First-principles data

At the DFT-r2SCAN level, popovite (Cu5As2O10) shows a lattice constant a of 5.151 Å, a lattice constant b of 6.204 Å and a lattice constant c of 6.305 Å. According to DFT-r2SCAN, La2FeAlC [P4/mmm] has a lattice constant a of 5.443 Å, a lattice constant c of 3.740 Å, a density of 5.585 g/cm³, a mean distance to the nearest neighbour of 2.497 Å and a mean distance from Al to its 8 nearest neighbours of 3.302 Å. At the DFT-r2SCAN level, Ba3CaRu2O9 [P-3m1] shows a lattice constant a of 5.787 Å and a lattice constant c of 7.121 Å. At the DFT-r2SCAN level, MnCo2Sn3 [Cmmm] shows a lattice constant a of 5.515 Å, a lattice constant b of 8.855 Å, a lattice constant c of 4.366 Å, a density of 8.239 g/cm³, a mean distance to the nearest neighbour of 2.624 Å and a mean distance from Mn to its 10 nearest neighbours of 2.676 Å. At the r²SCAN+D3(BJ) level, InSbS [C2/m] shows a lattice constant a of 12.24 Å, a lattice constant b of 3.989 Å, a lattice constant c of 7.882 Å, a density of 5.031 g/cm³, a mean distance to the nearest neighbour of 2.625 Å and a β of the conventional cell of 112.9 °. At the DFT-PBEsol level, inverse spinel dimagnesium titanate [Imma] shows a lattice constant a of 5.929 Å, a lattice constant b of 5.960 Å and a lattice constant c of 8.472 Å. When Sr3Ag2 (R-3) is measured, a = 9.962, c = 18.61 Å (diffraction). At the DFT-r2SCAN level, Sr3Ag2 [R-3] shows a lattice constant a of 10.01 Å and a lattice constant c of 18.57 Å. According to DFT-r2SCAN, Au substituting for V (12-fold site) in V5Se4 [I4/m] (1 in 15) has a lattice constant a of 9.390 Å, a lattice constant c of 3.290 Å, a mean distance from the doped site to its 12 nearest neighbours of 2.748 Å and a change in volume per atom of 1.120 %. According to DFT-r2SCAN, digallium trisulfide [Cm] has a lattice constant a of 16.11 Å, a lattice constant b of 3.678 Å and a lattice constant c of 8.991 Å. According to DFT-r2SCAN, NiCu5In2 [P4/mmm] has a lattice constant a of 3.766 Å and a lattice constant c of 7.662 Å. Experimentally, YVO4 (I41/a) has a = 5.04, c = 11.24 Å (powder, X-ray diffraction). According to DFT-r2SCAN, scheelite-type yttrium vanadate [I4_1/a] has a lattice constant a of 5.028 Å and a lattice constant c of 11.20 Å. In the lab, U3Si (I4/mcm) shows a = 6.03, c = 8.7 Å (SiU3 type) and a density of 15.6 g/cm³. At the DFT-r2SCAN level, U3Si [I4/mcm] shows a lattice constant a of 5.956 Å, a lattice constant c of 8.538 Å, a density of 16.28 g/cm³, a mean distance to the nearest neighbour of 2.860 Å and a shortest distance between two atoms of 2.821 Å. According to DFT-r2SCAN, sulfur incorporated on the selenium sublattice in Zr3Zn4Se [I4/mcm] (1 of 4 replaced) has a lattice constant a of 7.369 Å, a lattice constant c of 10.25 Å, a mean distance from the doped site to its 6 nearest neighbours of 2.628 Å and a change in volume per atom of -0.898 %. At the DFT-r2SCAN level, oxygen incorporated on the nitrogen sublattice in calcium subnitride [R-3m] (1 of 16 replaced) shows a lattice constant a of 3.582 Å, a lattice constant c of 19.19 Å, a mean distance from the doped site to its 6 nearest neighbours of 2.446 Å and a change in volume per atom of -1.135 %. According to DFT-PBEsol, Hg substituting for Al in FeAlGe [P4/nmm] (1 in 8) has a lattice constant a of 3.919 Å, a lattice constant c of 5.553 Å, a mean distance from the doped site to its 10 nearest neighbours of 2.784 Å and a change in volume per atom of 1.750 %. According to DFT-r2SCAN, Hf substituting for Zr in ZrPdNiSn [F-43m] (1 in 8) has a lattice constant a of 6.442 Å, a mean distance from the doped site to its 8 nearest neighbours of 2.745 Å and a change in volume per atom of -0.170 %.